PET-OMAD-S (machine-learned potential) gives Mg$_{6}$TiO$_{8}$ [No. 225] (+2% uniaxial strain along [001]) a volume of 10.1 Å^3/atom. GGA-PBEsol predicts that LiMg$_{2}$AlSe$_{4}$ [No. 82] (remark: doubtful) has a harmonic mean of the directional hole effective masses of 0.582 m0. GGA-PBEsol predicts that CrIr$_{3}$ [No. 221] (+0.75% uniaxial strain along [111]) has a density of states N(E) averaged over approximately E$_{F}$ ± 0.2 eV of 0.709 states/eV per atom, an average band velocity magnitude at E$_{F}$ of 5.816 10⁵ m/s, a degree of spin polarisation around E$_{F}$ of 40.52 %, a maximum local spin moment of 1.616 Bohr magnetons, an energy relative to the unstrained structure of 1.545 meV per atom and a uniaxial tensile stress (negative in compression) of 5.013 GPa. vdW-DF2 predicts that Mn$_{4}$CuAgGa$_{2}$ [No. 6] (on the lattice of V4CuAgGa2) has a total magnetic moment per atom of 0.77 μB/atom. r2SCAN meta-GGA gives Zn$_{2}$SSe [No. 160] a unit-cell edge length a of 3.907 Å, a unit-cell parameter c of 19.15 Å, a density of 4.757 g/cm³, an average nearest-neighbor distance ⟨d$_{NN}$⟩ of 2.362 Å, a shortest Zn–X distance (X in the first shell) of 2.328 Å and a distance from zinc to the furthest atom in its first coordination sphere of 2.455 Å. rVV10 predicts that C$_{10}$H$_{10}$Cl$_{2}$HgN$_{6}$O$_{2}$ [No. 2] (remark: doubtful) has a harmonic mean of the directional hole effective masses of 1.734 m0. r2SCAN meta-GGA gives LaBiGeN2O2 [P3m1] an enthalpy of formation of -1.06 eV/atom. MACE-MPA-0+D3(BJ) (machine-learned potential) predicts that Th$_{2}$NAsO [No. 10] has a volume of 19.5 Å^3/atom. r2SCAN meta-GGA predicts that Ce$_{2}$Cu$_{2}$Cd [No. 71] has a theoretical bandgap energy of 0.00 eV. BEEF-vdW predicts that Ti$_{2}$FeIr$_{2}$CuGa$_{2}$ [No. 115] (-1.5% biaxial strain in the (001) plane) has a density of states N(E) averaged over approximately E$_{F}$ ± 0.2 eV of 0.485 states/eV per atom, a degree of spin polarisation around E$_{F}$ of 18.45 % and a maximum local spin moment of 1.435 Bohr magnetons. MACE-MPA-0 (machine-learned potential) gives Fe$_{6}$Co [No. 166] a modulus of rigidity (Hill average) of 102.9 GPa, a VRH Young's modulus of 266.0 GPa, an elastic stiffness coefficient c$_{11}$ of 373.9 GPa, an elastic stiffness coefficient c$_{12}$ of 147.7 GPa, an elastic stiffness coefficient c$_{13}$ of 121.7 GPa and an elastic stiffness coefficient c$_{33}$ of 389.4 GPa. PET-OMAD-S (machine-learned potential) predicts that W$_{3}$Pd$_{2}$ [No. 139] (+3% biaxial strain in the (110) plane, other dimensions held) has an energy relative to the unstrained structure of 41.89 meV per atom and an average of the two in-plane principal stresses (tension taken as positive) of 13.87 GPa. r2SCAN meta-GGA gives RbZn$_{4}$P$_{3}$ [No. 166] a unit-cell edge length a of 4.022 Å, a unit-cell parameter c of 35.27 Å, a density of 4.436 g/cm³ and an average nearest-neighbor distance ⟨d$_{NN}$⟩ of 2.508 Å. DFT-LDA gives In6PSb5 [Pmmm] a theoretical bandgap energy of 0.00 eV. GGA-PBEsol predicts that Cs$_{3}$MnO$_{4}$ [No. 121] (remark: doubtful) has a harmonic mean of the directional hole effective masses of 3.038 m0. GGA-PBEsol gives Ba6SSe3Te2 [C2/m] an enthalpy of formation of -1.94 eV/atom. AM05 predicts that Y$_{8}$Te$_{3}$ [No. 166] (at 2 GPa) has a density of states N(E) averaged over approximately E$_{F}$ ± 0.4 eV of 1.136 states/eV per atom. r2SCAN meta-GGA predicts that lanthanum polonide (LaPo) [No. 225] (remark: doubtful) has an average nearest-neighbor distance ⟨d$_{NN}$⟩ of 3.324 Å, a unit-cell edge length a of 6.647 Å and a mean bond length between the La site and its 6 nearest neighbours of 3.324 Å. optB88-vdW gives Pt$_{2}$AuSn$_{4}$ [No. 166] (remark: doubtful: it includes the strain energy of another functional's geometry) an enthalpy of formation of -0.39 eV/atom. GGA-PBEsol predicts that yttrium disilicide (YSi$_{2}$) [No. 225] has a volume of 23.0 Å^3/atom. In the lab, YSi2 (P6/mmm) shows a volume of 17.53 Å³/atom (diffraction). HSE06+D3 gives C$_{6}$Br$_{6}$ [No. 14] (+1.5% biaxial strain in the (100) plane, other dimensions held) a CBM effective mass of 0.61 m0. r2SCAN meta-GGA predicts that Sn$_{5}$S$_{3}$SeTe [No. 160] (remark: doubtful: the gap is so narrow that the bands may be inverted) has a CBM effective mass of 0.15 m0. BEEF-vdW predicts that Fe$_{2}$Pt$_{7}$ [No. 162] (+1.5% uniaxial strain along [0001]) has a density of states N(E) averaged over approximately E$_{F}$ ± 0.2 eV of 0.893 states/eV per atom, a degree of spin polarisation around E$_{F}$ of -27.09 % and a maximum local spin moment of 3.109 Bohr magnetons. MACE-MPA-0 (machine-learned potential) predicts that BaZn$_{2}$Al [No. 63] has an enthalpy of formation of -0.17 eV/atom. OFR2 predicts that BeAg2F4 [No. 121] has a volume of 13.5 Å^3/atom. PET-OMat-S (machine-learned potential) predicts that Pb$_{5}$STe$_{4}$ [No. 166] (+2.25% biaxial strain in the (11-20) plane) has a volume of 34.5 Å^3/atom. GGA-PBEsol gives PbZn4Se5 [I4/mmm] a density of states N(E) averaged over approximately E$_{F}$ ± 0.2 eV of 0.175 states/eV per atom. r2SCAN meta-GGA predicts that LiTiPtGa [F-43m] has an onset of the high-absorption region (α ≥ 10/μm) of 1.752 eV, a power reflection coefficient at 589 nm of 63.29 %, a refractive index at 589 nm of 6.262, an extinction coefficient at 589 nm of 3.937 and an extinction coefficient at 193 nm of 2.858. HSE06+D3 predicts that C$_{3}$H$_{9}$ClSn [No. 11] has a CBM effective mass of 0.56 m0. r2SCAN meta-GGA gives TiNi$_{4}$Al$_{5}$ [No. 123] (+2% biaxial strain in the (001) plane, other dimensions held) a power reflection coefficient at 589 nm of 49.20 %, a refractive index at 589 nm of 2.425, an extinction coefficient at 589 nm of 2.714, a refractive index at 193 nm of 1.673 and an extinction coefficient at 193 nm of 2.372. PET-OMAD-S (machine-learned potential) gives Zn$_{4}$SiGe$_{3}$As$_{8}$ [No. 5] a volume of 22.3 Å^3/atom. GGA-PBEsol gives Al$_{4}$Ni$_{3}$Ag [No. 115] (+0.8% uniaxial strain along [001]) a volume of 13.2 Å^3/atom.